DFT results

Formula, Space group, Case, Theory, Calculated bandgap [eV], measured
orthorhombic Ag1 Al2 Co6, Fmmm, -, HSE12s, 0.0, -
monoclinic Co1 Ir2 Pt1 Si4, Pm, -, DFT (LDA), 0.0, -
rhombohedral Pt1 S1 Se1, R3m, R3m order with 12% unlike pairs, HSE06+D3(BJ), 0.9, -
monoclinic In1 K2 Sb2 Tl1, Cm, on the lattice of K2AlInSb2, DFT (PBEsol), 0.2, -
orthorhombic Co1 Ni2 Pt1 Si4, Fmm2, I4mm order with 100% unlike pairs, hybrid DFT (HSE06), 0.0, -
monoclinic Hf1 S1 Se7 Sn3, Cm, +1% uniaxial strain along [010], HISS, 0.8, -
orthorhombic Ge1 N1 Nb3, Cmcm, -, hybrid DFT (HSE06), 0.0, -
triclinic CH3N3O2S, P-1, -, RS-DDH, 7.6, -
orthorhombic Cu1 In2 Yb1, Cmcm, -, hybrid DFT (HSE06), 0.0, -
triclinic Ba1 Ge1 Na2 S1 Se3, P1, -, r²SCANh, 2.8, -
tetragonal Cs1 Hf1 Sb1, P4/nmm, -, LDA (VWN), 0.0, -
FeSi-type RuSi, -, +0.8% uniaxial strain along [110], N12-SX, 0.9, unstrained RuSi (P213): band gap 0.26 eV (electrical transport)